Simulation summary

## Mg4NiO5 in P2/m
r²SCAN+U results
E_f: -2.59 eV atom⁻¹

## LiAlS₂ (lithium aluminum disulfide) in I-42d, no. 122
DD-RSH-CAM results
calculated E_gap: 5.58 eV

## AlAsS₃ in Cmc2₁, no. 36
rev-vdW-DF2 results
cell volume per atom: 21.6 A^3/atom

## N₅Sb₃Sc₆ in P-3m1, no. 164
r²SCAN results
calculated E_gap: 0.00 eV

## FeMnSiTa in F-43m, no. 216
r²SCAN results
calculated density: 10.92 g/cm³
energy above the lowest-energy combination of other phases: 126 meV per atom
cohesion energy: 5.44 eV atom⁻¹

## Na₂HfO₃ (sodium hafnate) in C2/m, no. 12, (10-1)-oriented surface
r²SCAN+rVV10 results
surface energy per unit area: 1.01 J/m2

## Mn5Ge4O18 in C2/m
r²SCAN results
cell volume per atom: 9.4 A^3/atom

## NaPt₈ in C2/m, no. 12
r²SCAN results
E_f: -0.09 eV atom⁻¹

## GeN₃Sr₃ in R-3, no. 148, (12-32)-oriented surface
r²SCAN results
surface energy per unit area: 0.68 J/m2

## Ga₃Zr₂ in Fdd2, no. 43
r²SCAN results
cell volume per atom: 17.9 A^3/atom
experiment: volume 17.85 Å³/atom (diffraction)

## B₂C₄Sc₂Ti₃ in P6₃/mmc, no. 194
r²SCAN results
bulk modulus: 218 GPa

## Nd2Ni2S in R-3m
r²SCAN results
remark: 4f moments left out; the magnetic order is undecided
magnetic moment per atom: 0.00 μ_B/atom

## Cu4GeS4 in P21/c
r²SCAN results
E_f: -0.33 eV atom⁻¹

## HfN₃Y₂ in Fddd, no. 70
r²SCAN results
cell volume per atom: 13.4 A^3/atom

## BeSiN₂ (beryllium silicon nitride) in Pca2₁, no. 29, point defect Fᵢ
r²SCAN, against HSE06's band edges results
donor ionization energy: 3.93 eV
energy separation between the deepest defect level and the nearest band edge: 2.41 eV
acceptor level above the VBM: 2.41 eV

## Hg3Cd2Be5Te10 in Pna21
r²SCAN+rVV10 results
bulk modulus: 51 GPa

## GaGeSc in Cmcm, no. 63
r²SCAN results
cell volume per atom: 18.4 A^3/atom

## K₂MoO₄ (potassium orthomolybdate) in C2/m, no. 12, (20-1)-oriented surface
r²SCAN results
valence band maximum below the vacuum level: 5.13 eV

## O₂RbSc in I-42d, no. 122, (101)-oriented surface
r²SCAN results
remark: perhaps lowered by a distortion
surface energy per unit area: 0.91 J/m2

## Te₂₀Zr₁₉ in Pm, no. 6, (103)-oriented surface
r²SCAN results
surface energy per unit area: 1.02 J/m2

## ordered AgSn₀.₂₅Ge₀.₇₅PH₃I₂Br in P1, no. 1, carriers: holes
HSE06 with spin-orbit coupling where it matters, averaged at 300 K, over all directions results
average hole effective mass (HSE06): 0.51 m0

## Ag5Ga4Te9 in C2
r²SCAN results
E_f: -0.29 eV atom⁻¹

## Co₂NaNd₂Si₂ in I4/mmm, no. 139
r²SCAN+rVV10 results
remark: 4f levels left out
calculated E_gap: 0.00 eV

## ordered In₀.₈Al₀.₂As in I-4, no. 82, (120)-oriented surface
r²SCAN results
valence band maximum below the vacuum level: 5.21 eV

## AsBaO₃ in P2₁/c, no. 14
r²SCAN results
bulk modulus: 35 GPa

## BGaS₂ in P6₃mc, no. 186, (10-13)-oriented surface
r²SCAN+rVV10 results
remark: may be polar
surface energy per unit area: 0.52 J/m2

## (NH₄)₂C₄O₄ (diammonium squarate) in C2/m, no. 12, (13-1)-oriented surface
r²SCAN+rVV10 results
surface energy per unit area: 0.34 J/m2

## BiNiO3 in P-1
r²SCAN+U results
maximum local moment m_max: 1.66 μB
saturation magnetic polarisation Js: 0.00 T
energy gain of the FM state over the most stable alternative spin configuration: -57 meV per magnetic atom
experiment: ordered moment 1.76 μB (for Ni, 5 K, neutron powder diffraction)

## N₁₈Ta₃₅W in P1, no. 1
r²SCAN results
bulk modulus: 301 GPa

## Cu₄Rh₃RuSn₈Zr₈ in P-4, no. 81
r²SCAN results
magnetic moment per atom: 0.00 μ_B/atom

## ordered GeSe₀.₈₇₅S₀.₁₂₅ in P-1, no. 2, (001)-oriented surface
band alignment in G0W0 (on r²SCAN's bands) results
E_vac − E_VBM at the G0W0 level: 5.52 eV
depth of the G0W0 quasiparticle conduction band edge below the vacuum level: 3.89 eV
height of the G0W0 conduction band minimum above the proton reduction level at pH 7: 0.14 eV
OER overpotential χ(O₂) supplied by the G₀W₀ valence band edge at pH 7: 0.26 eV
lower of the G0W0 driving forces for HER and OER on the most stable facet at pH 7: 0.14 eV

## WN₂ (tungsten dinitride) in P6₄22, no. 181, point defect O_N
a hydrogen-like model (on r²SCAN's band mass) results
remark: a hydrogen-like estimate
deepest defect level from the nearest band edge (HSE06): 0.01 eV
O donor level below the conduction band minimum (HSE06): 0.01 eV